We ran r2SCAN on Te(Se) (site 1 of 2) in a sheet of Pt3S2Se4 (1 in 12) and found that its lattice constant a is 3.656 Å, its lattice constant b is 19.00 Å, its height between the outermost atoms is 3.092 Å, its mean distance from the doped site to its 3 nearest neighbours is 2.646 Å and its change in area per atom is 0.700 %.

When Sc(Hf) (6-fold site) in Hf2Ir [Fd-3m, no. 227] (1 in 16) is calculated with r2SCAN, the lattice constant a is 12.34 Å, the mean distance from the doped site to its 6 nearest neighbours is 2.815 Å and the change in volume per atom is -0.191 %.

We ran r2SCAN on ScZr4N5 [I4/m, no. 87] and found that its lattice constant a is 7.226 Å, its lattice constant c is 4.561 Å, its density is 6.692 g/cm³, its mean distance to the nearest neighbour is 2.271 Å and its shortest distance between two atoms is 2.263 Å.

When a (001)-cut slab of Rh4Pd (about 14 Å thick ({110} on the underlying cubic axes)) is calculated with PBEsol, the lattice constant a is 2.687 Å, the lattice constant b is 3.791 Å, the mean distance to the nearest neighbour is 2.603 Å and the height between the outermost atoms is 11.86 Å.

We ran r2SCAN on VTi3C3N [R3m, no. 160] and found that its lattice constant a is 3.013 Å and its lattice constant c is 29.43 Å.

We ran r2SCAN on Fe(Co) (site 3 of 4) in Co7Pd3 [P-6m2, no. 187] (4.76% Fe) and found that its lattice constant a is 2.608 Å, its lattice constant c is 20.76 Å, its mean distance from the doped site to its 12 nearest neighbours is 2.630 Å and its change in volume per atom is 0.508 %.

When W(Zr) (site 2 of 2) in Zr4NbC5 [I4/mmm, no. 139] (25% W) is calculated with r2SCAN, the lattice constant a is 3.250 Å, the lattice constant c is 22.87 Å, the mean distance from the doped site to its 6 nearest neighbours is 2.257 Å and the change in volume per atom is -4.663 %.

When Al(Ga) (site 2 of 3) in Ca2Pd3AuGa4 [C222, no. 21] (1 in 12) is calculated with PBEsol, the lattice constant a is 6.026 Å, the lattice constant b is 6.318 Å, the lattice constant c is 9.930 Å, the mean distance from the doped site to its 4 nearest neighbours is 2.504 Å and the change in volume per atom is 0.223 %.

We ran r2SCAN on HfGeO4 [Cmmm, no. 65] and found that its lattice constant a is 6.486 Å, its lattice constant b is 6.623 Å and its lattice constant c is 3.044 Å.

When Mn substituting for Ti in Ti [Fm-3m] (1 in 27) is calculated with r2SCAN, the lattice constant a is 4.107 Å, the mean distance from the doped site to its 12 nearest neighbours is 2.911 Å and the change in volume per atom is -0.445 %.

We ran r2SCAN on Hf6Zr2C3N5 [Cm, no. 8] and found that its lattice constant a is 5.627 Å, its lattice constant b is 3.249 Å and its lattice constant c is 21.23 Å.

When Fe substituting for Cu (site 1 of 2) in La3Cu2BiO8 [P4mm] (1 in 4) is calculated with r2SCAN, the lattice constant a is 3.979 Å, the lattice constant c is 12.65 Å, the mean distance from the doped site to its 4 nearest neighbours is 1.895 Å and the change in volume per atom is 0.608 %.

When SnAsTe3 [P21/m, no. 11] is calculated with PBEsol, the lattice constant a is 7.343 Å, the lattice constant b is 4.039 Å, the lattice constant c is 10.52 Å, the density is 6.321 g/cm³, the mean distance to the nearest neighbour is 2.858 Å and the β of the conventional cell is 103.9 °.

We ran r2SCAN on Fe3Al2Si3 [P-1, no. 2] and found that its lattice constant a is 4.561 Å, its lattice constant b is 6.271 Å and its lattice constant c is 7.392 Å. Experiment gives it a = 4.618, b = 6.325, c = 7.481 Å (polycrystal, 98% dense, powder XRD, on the paper's own axes).

We ran PBEsol on a (001)-cut slab of Mn4Al3 (about 10 Å thick ({100} on the underlying cubic axes)) and found that its lattice constant a is 2.813 Å, its mean distance to the nearest neighbour is 2.418 Å and its height between the outermost atoms is 8.556 Å.

We ran r2SCAN on K4W2OCl10 [I4/mmm, no. 139] and found that its lattice constant a is 7.044 Å and its lattice constant c is 17.82 Å. In experiments on it, a = 7.132, c = 17.648 Å (diffraction).

We ran HSE06 on Y8Zn4Ge4AsN15 [Cm, no. 8] and found that its lattice constant a is 10.81 Å, its lattice constant b is 14.06 Å and its lattice constant c is 8.499 Å.

When TiVAl2 [I4/mmm, no. 139] is calculated with r2SCAN, the lattice constant a is 3.873 Å, the lattice constant c is 8.008 Å, the density is 4.223 g/cm³, the mean distance to the nearest neighbour is 2.739 Å and the shortest distance between two atoms is 2.739 Å.

When Si substituting for As (site 1 of 7) in In3Al4As7 [Cm] (1 in 21) is calculated with r2SCAN, the lattice constant a is 7.177 Å, the lattice constant b is 4.143 Å, the lattice constant c is 23.84 Å, the mean distance from the doped site to its 4 nearest neighbours is 2.457 Å and the change in volume per atom is 0.093 %.

When a (100)-cut slab of Ca6GaAl (about 13 Å thick ({110} on the underlying tetragonal axes)) is calculated with PBEsol, the lattice constant a is 5.242 Å, the lattice constant b is 18.76 Å, the mean distance to the nearest neighbour is 3.277 Å and the height between the outermost atoms is 10.62 Å.

We ran HSE06 on Ruddlesden-Popper K3Ni2F7 (remark: not the ground state) and found that its lattice constant a is 4.041 Å and its lattice constant c is 21.18 Å. As measured, K3Ni2F7 (I4/mmm) has a = 4.015, c = 21.073 Å (Sr3Ti2O7 type).

When N substituting for O in Y3ScO [R-3m] (1 in 7) is calculated with r2SCAN, the lattice constant a is 6.903 Å, the lattice constant c is 8.454 Å, the mean distance from the doped site to its 6 nearest neighbours is 2.422 Å and the change in volume per atom is 0.309 %.

We ran r2SCAN on Ti2W [P-3m1, no. 164] and found that its lattice constant a is 4.490 Å and its lattice constant c is 2.800 Å.

We ran r2SCAN on MgCr3Fe2O8 [R3m, no. 160] and found that its lattice constant a is 5.918 Å and its lattice constant c is 14.45 Å.

We ran PBEsol on ScCo4Al [F-43m] and found that its lattice constant a is 6.649 Å.

When AgAuS [P21/m, no. 11] is calculated with r2SCAN+D3(BJ), the lattice constant a is 4.088 Å, the lattice constant b is 5.952 Å and the lattice constant c is 5.747 Å.

When O(N) (site 1 of 5) in Hf2TiV2N5 [R3m, no. 160] (1 in 20) is calculated with PBEsol, the lattice constant a is 3.061 Å, the lattice constant c is 36.53 Å, the mean distance from the doped site to its 6 nearest neighbours is 2.261 Å and the change in volume per atom is 0.420 %.

We ran r2SCAN on V3Mo5 [P4/mmm, no. 123] and found that its lattice constant a is 3.085 Å and its lattice constant c is 12.32 Å.

We ran PBEsol on rhombohedral KNbO3 [R3m, no. 160] and found that its lattice constant a is 5.657 Å and its lattice constant c is 6.945 Å.

We ran r2SCAN on TaNb2Ge6 [C222, no. 21] and found that its lattice constant a is 4.975 Å, its lattice constant b is 8.620 Å and its lattice constant c is 6.764 Å.

We ran r2SCAN on Zn(Ga) (14-fold site) in Rh2NiGa3 [P4/mmm, no. 123] (1 in 12) and found that its lattice constant a is 3.003 Å, its lattice constant c is 8.637 Å, its mean distance from the doped site to its 14 nearest neighbours is 2.730 Å and its change in volume per atom is -0.240 %.

When Nb5Se4 [I4/m, no. 87] is calculated with r2SCAN, the lattice constant a is 9.938 Å and the lattice constant c is 3.454 Å. In the lab, it shows a = 9.852 Å (298 K, powder X-ray diffraction).